Computed values

alpha-GeTe in R3m, at 1 GPa by PBE0 → computed band gap 1.31 eV; vs measured: GeTe (R3m) at ambient pressure: optical gap 0.8 eV (crystalline, approximate absorption edge, probably Burstein-shifted above the true gap)
Nb2Zn in I4/mmm, #139 by HSE06 → computed band gap 0.00 eV
HfV2N3 in P-6m2 by HSE12s → computed band gap 0.00 eV
Cu10InSn in C2/m, #12, -2.4% biaxial strain in the (010) plane, other dimensions held by OFR2 → computed band gap 0.00 eV
BaMgO2 in P3_121, #152 by HSE06 → computed band gap 4.79 eV
Ga2AlPSb2 in Imm2, #44 by OFR2 → computed band gap 0.41 eV
HgP2 in Pna2_1, #33, +1.5% uniaxial strain along [001] by optB88-vdW → computed band gap 1.28 eV
SrCuSF in P4/nmm, #129 by PBE0 → computed band gap 3.61 eV; vs measured: band gap 3.1 eV
CF5NS2 in P-1, #2, at 4 GPa by HSE06+D3(BJ) → computed band gap 4.41 eV
Al4As3Bi in Amm2, #38, on the lattice of Ga4As3Bi by HSE06 → computed band gap 0.85 eV
CsKRb2Mg4P4 in I4mm, #107 by GW (G₀W₀@r²SCAN) → computed band gap 2.67 eV
RbKNaRhH6 in P3m1, #156 by HSE06 → computed band gap 4.45 eV
K3AuC4N4 in R3c, #161 by r²SCAN0 → computed band gap 6.70 eV
NbRhIr2 in P4/mmm, #123 by r²SCAN → computed band gap 0.00 eV
double perovskite Ba2ScNbO6 in Fm-3m, #225 by r²SCAN → computed band gap 3.22 eV
HfSn3O8 in C222, #21 by r²SCAN → computed band gap 3.17 eV
TiSi2-type TiGe2, -1.5% uniaxial strain along [001], other dimensions held by HSE06 → computed band gap 0.00 eV; vs measured: unstrained TiGe2 (Fddd): band gap 0 eV (metallic, no gap)
wurtzite ZnO in P6_3mc, #186, +1.5% shear strain between [1-100] and [11-20] by HSE06 → computed band gap 2.49 eV; vs measured: unstrained ZnO (P63mc): band gap 3.37 eV (powder, 10 K, photoluminescence)
AgIn3As2Se2 in P-4m2, #115 by HSE06 → computed band gap 0.48 eV
SrZnO2 in R-3m, #166, +1% biaxial strain in the (10-10) plane by PBEsol → computed band gap 2.33 eV; vs measured: SrZnO2 (Pnma): band gap 3.95 eV (nanostructure, optical absorption edge)
Mg2SeTe in P3m1, #156, -1.5% biaxial strain in the (0001) plane, other dimensions held by GW (G₀W₀@PBEsol) → computed band gap 3.06 eV
ZnZr2Sn in I4/mmm, #139 by HSE06 → computed band gap 0.00 eV
CaMgAsCl in R-3m by PBEsol+D3(BJ) (remark: doubtful: it relaxed to a cell whose proportions differ from the given one's by over 8%) → computed band gap 1.83 eV
chalcopyrite MgSiAs2, -3% biaxial strain in the (001) plane by B3PW91 → computed band gap 2.59 eV; vs measured: unstrained MgSiAs2 (I-42d): optical gap 1.83 eV (at an unstated temperature)